| Compound | Space group | Case | Functional | Result | experimental value |
|---|---|---|---|---|---|
| CuV₃O₇ | R3̄ | - | r2SCAN meta-GGA | magnetization M 0.18 μ_B/atom | - |
| ordered GaTe₀.₅S₀.₅ | P6̄m2 | biaxial ε_∥ = -0.75%, (0001) plane | HSE06 hybrid DFT | computed minimum direct band gap 0.692 eV | - |
| InGaSTe | Pmn21 | +3% uniaxial strain along [100] | RPBE | harmonic mean of the directional hole effective masses 0.405 m_0 | - |
| GaAlNP | P3m1 | +1% [0001] uniaxial strain | DFT-LDA | V/N 14.9 A^3/atom | - |
| BaCd₂P₂ | P3̄m1 | - | DFT (PBE) | lowest zone-center optical phonon frequency (negative if imaginary) 67.29 1/cm | - |
| ScNbS3 | R-3 | - | WC | computed electronic band gap 0.00 eV | - |
| CdPd₆Au | P4/mmm | - | SevenNet-0 (machine-learned potential) | lowest zone-center optical phonon frequency (negative if imaginary) 66.86 1/cm | - |
| LiNbO3 | Amm2 | - | DFT (PBEsol) | V/N 12.3 A^3/atom | LiNbO3 (R3c): volume = 10.62 Å³/atom (293 K, diffraction) |